DFT results

SevenNet-l3i5 (machine-learned potential) run on TiWC (titanium tungsten carbide) [I4₁md] (remark: doubtful: it relaxed to a cell whose proportions differ from the given one's by over 8%) finished: E_f = -0.4 eV per atom
PET-OMAD-S (machine-learned potential) run on scandium monoselenide [P-6m2] finished: cell volume per atom = 20 Å³/atom [experiment: ScSe (Fm-3m): volume 20.09 Å³/atom (diffraction)]
PBEsol+DMFT run on Hf₃NbBi₂P₂ (hafnium niobium bismuth phosphide) [P3m1] finished: largest screened d-shell local moment in the paramagnetic phase = 0.123 μB, maximum instantaneous local moment of a d shell = 1.759 μB, ratio of the quasiparticle effective mass to the band mass = 1.055
PBEsol run on Ga2NAs [P3m1], -1% biaxial strain in the (0001) plane finished: ρph(300 K) in the ab plane = 31.23 μΩ-cm, c-axis resistivity due to electron-phonon scattering at 300 K = 55.55 μΩ-cm, λ = 0.283, electronic mean free path at T = 300 K = 12.39 nm
r2SCAN+D3(BJ) run on CuAlCOCl₄ [P-1], -1% uniaxial strain along [100] finished: strain energy Es = 0.102 meV per atom, axial stress under uniaxial loading (tensile positive) = -0.186 GPa
HSE06 run on Sr₂ScNbO₆ (strontium scandium niobium oxide) [Fm-3m] finished: calculated band-gap energy = 4.3 eV
DD-r2SCANH run on RuSbS [P2₁/c] finished: calculated band-gap energy = 1.3 eV
MACE-MPA-0 (machine-learned potential) run on Cd3AsClI2 [Pm], on the lattice of Cd3SbClI2 (remark: without LO-TO splitting) finished: highest Γ-point phonon frequency = 210 cm-1